rhombohedral I8Mn3Na (space group R-3m) | r2SCAN+U+rVV10 | modulus of the Mn atomic spin moment with SO coupling 4.57 μ_B | net spin magnetisation including spin-orbit coupling 14.14 μB per formula unit
rhombohedral BaCd2Ge2Li2 (space group R-3m) | r2SCAN meta-GGA | average Bader volume of Li 3.9 Å^3 | average Bader volume of Ba 29.2 Å^3 | average Bader volume of Cd 27.5 Å^3 | average Bader volume of Ge 34.2 Å^3
KZnRuCl6 (space group P312) | r2SCAN+rVV10 | net magnetic moment μ 0.11 μB per atom
ThAsSe (space group P4/nmm) | r2SCAN meta-GGA (remark: metallic, and in good metals electrons carry most of the heat) | B/G 2.06 | longitudinal sound velocity 4.14 km s⁻¹ | vt 2.24 km s⁻¹ | vm 2.50 km s⁻¹ | Debye temperature 257 K | lower limit of lattice thermal conductivity 0.57 W m⁻¹ K⁻¹ [lab value: Debye temperature = 254 K (calorimetric, relaxation calorimetry)]
hexagonal Co3RuSc2 (space group P6_3/mmc) | r2SCAN meta-GGA | average Bader volume of Sc 10.6 Å^3 | average Bader volume of Co 14.8 Å^3 | average Bader volume of Ru 20.3 Å^3
orthorhombic AcInO3 (space group Pnma) | r2SCAN meta-GGA | average Bader volume of In 11.3 Å^3 | average Bader volume of Ac 21.1 Å^3 | average Bader volume of O 13.8 Å^3
rhombohedral CdCs2F12Zn3 (space group R-3m) | r2SCAN meta-GGA | bulk resistivity times mean free path along the axis where the product is largest 72.2 ×10⁻¹⁶ Ω m² | transport spin polarization -100 %
orthorhombic La3Se4Y (space group Cmmm) | r2SCAN+rVV10 | C11 124 GPa | C12 21.5 GPa | C13 90.6 GPa | C22 192 GPa | C23 19.9 GPa | C33 124 GPa
orthorhombic CoGa2Mg6 (space group Imm2) | r2SCAN meta-GGA | average Bader charge of Mg 1.44 e | average Bader charge of Co -3.75 e | average Bader charge of Ga -2.44 e
monoclinic Br6RbSn2Tl (space group C2/c) | r2SCAN+rVV10 | computed energy gap 2.43 eV
monoclinic Pt3Zn8 (space group C2/m) | r2SCAN meta-GGA | 450 nm reflectance 55 % | 550 nm reflectance 52 % | 633 nm reflectance 56 % | 650 nm reflectance 58 %
hexagonal CuP2Rb5 (space group P6_3/mmc) | r2SCAN+rVV10 | electron DOS mass mde 0.30 m₀ | effective density of states in the conduction band at 300 K 4.2e+18 per cm³ | energy offset of the second conduction band from the first 0.68 eV | mh 2.4 m₀ | mh* (DOS) 4.4 m₀ | valence band effective density of states Nv at 300 K 2.3e+20 per cm³
orthorhombic Bi2CaIn2Sn (space group Pmc2_1) | r2SCAN+rVV10 | electric field gradient Vzz at Ca 0.98 ×10²¹ V/m² | EFG asymmetry (Ca) 0.49 | Ca quadrupolar coupling constant CQ (absolute value) 0.962 MHz | highest NQR transition frequency for Ca 0.201 MHz | electric field gradient Vzz at Sn -11.6 ×10²¹ V/m² | EFG asymmetry (Sn) 0.20
cubic Al2La5Rh3 (space group I2_13) | r2SCAN meta-GGA | La 5d PDOS per atom integrated over occupied states 2.2 | band center ε_5d − EF of occupied La states -2.05 eV | La 4f PDOS per atom integrated over occupied states 0.2 | band center ε_4f − EF of occupied La states -1.80 eV | Rh 4d PDOS per atom integrated over occupied states 8.3 | band center ε_4d − EF of occupied Rh states -2.76 eV
tetragonal B2Nb5Si (space group I4/mcm) | r2SCAN meta-GGA | nearest-neighbour B–B distance 1.99 Å | shortest Nb–B distance 2.41 Å | shortest Nb–Si distance 2.66 Å
Sc3SnCN (space group P-3m1) | r2SCAN meta-GGA | shortest Sc–C distance 2.20 Å | shortest Sc–N distance 2.21 Å | shortest Sc–Sn distance 3.12 Å